{"compound": "ordered In₀.₅Al₀.₅P", "space_group": "P3m1", "method": "GW (G₀W₀@r2SCAN)", "calculated band gap [eV]": 2.30, "experiment": "In0.5Al0.5P (zincblende random alloy, F-43m): smallest direct gap 2.6 eV (film, low-temperature optical absorption)"}
{"compound": "BaMgAgBi", "space_group": "F-43m", "method": "r2SCAN", "calculated band gap [eV]": 0.00}
{"compound": "GaAl2P2Sb", "space_group": "I-4m2", "system": "+3% biaxial strain in the (001) plane, other dimensions held", "method": "HSE06", "calculated smallest direct gap [eV]": 1.788}
{"compound": "WNi₃MgZn", "space_group": "I4/mmm", "method": "r2SCAN", "density of states within about 0.4 eV of the Fermi level [states/eV per atom]": 0.519, "highest zone-centre vibration of the computed cell [cm⁻¹]": 339.3, "energy of mixing from WNi3Zn2 and WNi3Mg2 in the P4/mmm structure [meV/atom]": -14.25}
{"compound": "YInSe₃", "space_group": "Pnma", "method": "r2SCAN", "density [g/cm³]": 5.765, "mean distance to the nearest neighbour [Å]": 2.721, "lattice constant a [Å]": 7.392, "lattice constant b [Å]": 10.15, "lattice constant c [Å]": 6.768, "mean distance from the Se site to its first shell of neighbours [Å]": 2.799}
{"compound": "Cd₃Cu", "space_group": "Pmm2", "method": "PBEsol", "Poisson's ratio (Hill average)": 0.332, "longitudinal speed of sound in a polycrystal [km/s]": 3.651, "transverse speed of sound in a polycrystal [km/s]": 1.831, "elastic Debye temperature [K]": 233.7}
{"compound": "HfPd₂", "space_group": "I4/mmm", "method": "PBEsol", "resistivity times mean free path, ρλ (in the basal plane) [10⁻¹⁶ Ω m²]": 9.051, "resistivity times mean free path, ρλ (along c) [10⁻¹⁶ Ω m²]": 16.91}
{"compound": "Sn₂SiN₄", "space_group": "P2₁/m", "method": "LDA", "calculated band gap [eV]": 1.11}
{"compound": "ordered Cd₀.₂Hg₀.₈Te", "space_group": "I4̄m2", "method": "B3PW91", "calculated band gap [eV]": 0.22, "experiment": "Cd0.2Hg0.8Te (alloy, F-43m): band gap 0.15 eV (295 K, standard empirical value)"}
{"compound": "TiIrGe", "space_group": "P6̄m2", "system": "+1.5% [0001] uniaxial strain", "method": "HSE06", "remark": "without LO-TO splitting", "highest zone-center phonon [cm⁻¹]": 268}
{"compound": "RuRh₇", "space_group": "Fm3̄m", "method": "PBEsol", "remark": "doubtful", "density of states within about 0.2 eV of the Fermi level [states/eV per atom]": 1.253}
{"compound": "CsGeAs", "space_group": "P3m1", "method": "HSE06", "calculated band gap [eV]": 0.51}